{"compound": "Ir₃Fe₃Cu₂", "space_group": "No. 65", "system": "biaxial ε∥ = -3.6%, (001) plane", "method": "DFT (PBEsol)", "average volume per atom [Å^3/atom]": 12.0}
{"compound": "MgPt₄Ga₃", "space_group": "No. 166", "system": "P = 8 GPa", "method": "DFT (PBEsol)", "average volume per atom [Å^3/atom]": 14.3}
{"compound": "Ba₂Mg₆In", "space_group": "No. 164", "method": "HSE06 hybrid DFT", "average volume per atom [Å^3/atom]": 30.7}
{"compound": "CaPb4Se5", "space_group": "I4/m", "method": "DFT (PBEsol)", "average volume per atom [Å^3/atom]": 27.9}
{"compound": "V₂CoNiSi₂", "space_group": "No. 115", "system": "biaxial ε∥ = -1%, (001) plane", "method": "MACE-MPA-0 (machine-learned potential)", "average volume per atom [Å^3/atom]": 13.5}
{"compound": "MgBeMn₂Te₄", "space_group": "No. 8", "system": "uniaxial [010] strain of +3%", "method": "DFT (PBEsol)", "average volume per atom [Å^3/atom]": 28.4}
{"compound": "CuSbN₂", "space_group": "No. 122", "method": "DFT (PBEsol)", "average volume per atom [Å^3/atom]": 13.2}
{"compound": "C₂H₇NS", "space_group": "No. 9", "method": "HSE06+D3", "average volume per atom [Å^3/atom]": 9.4, "experiment": "volume 9.54 Å³/atom (193 K, diffraction)"}
{"compound": "Ba₃ZrTi₂O₉", "space_group": "No. 25", "system": "P = 3 GPa", "method": "DFT (PBEsol)", "average volume per atom [Å^3/atom]": 13.2}
{"compound": "PtCu₃", "space_group": "No. 129", "method": "PET-MAD-S 1.6 (machine-learned potential)", "average volume per atom [Å^3/atom]": 12.5}
{"compound": "NaCl-type gallium telluride", "method": "PET-MAD-S 1.6 (machine-learned potential)", "average volume per atom [Å^3/atom]": 25.2, "experiment": "GaTe (C2/m): volume 29.94 Å³/atom (diffraction)"}
{"compound": "Co₆HfTaTiSi₆", "space_group": "No. 42", "system": "P = 10 GPa", "method": "r2SCAN meta-GGA", "average volume per atom [Å^3/atom]": 12.2}